Simulation summary

Ag2SrSe2 (C2/c) by PBEsol => calculated VBM–CBM gap 0.42 eV
Mo4W2Nb (I4mm) by MS-PBEl => calculated VBM–CBM gap 0.00 eV
Ga3PAs2 (Immm), on the lattice of In3PAs2 by HSE06 => calculated VBM–CBM gap 0.00 eV
HgKRbSb (P63mc) by HSE06 => calculated VBM–CBM gap 0.00 eV
WReSeS3, sheet, -1% uniaxial strain along a shortest lattice vector by LDA => calculated VBM–CBM gap 0.00 eV
In2SbAs (P-6m2), under an applied pressure of 2 GPa by HSE06 => calculated VBM–CBM gap 0.00 eV [experimental value: InAs0.50Sb0.50 (alloy, zinc blende, F-43m): band gap 0.11 eV (film, 5 K, magneto-infrared transmission)]
Ni2Pd2TiZr2As4 (Pm), +3% isotropic strain within the (001) plane by PBEsol => calculated VBM–CBM gap 0.00 eV
NaLiMgZrSe4 (P2/m) by HSE06 => calculated VBM–CBM gap 1.34 eV
AgScLu2O6 (P-1) by HSE06 => calculated VBM–CBM gap 2.35 eV
Ca4Mg2As2BiSb (Cm), +1% uniaxial strain along [001] by HSE06 => calculated VBM–CBM gap 1.56 eV
Pt2HfSe6 (C2/m) by HSE06 => calculated VBM–CBM gap 1.07 eV
C12H14N4O6Hg (P-1) by r2SCAN+D3(BJ) => calculated VBM–CBM gap 2.45 eV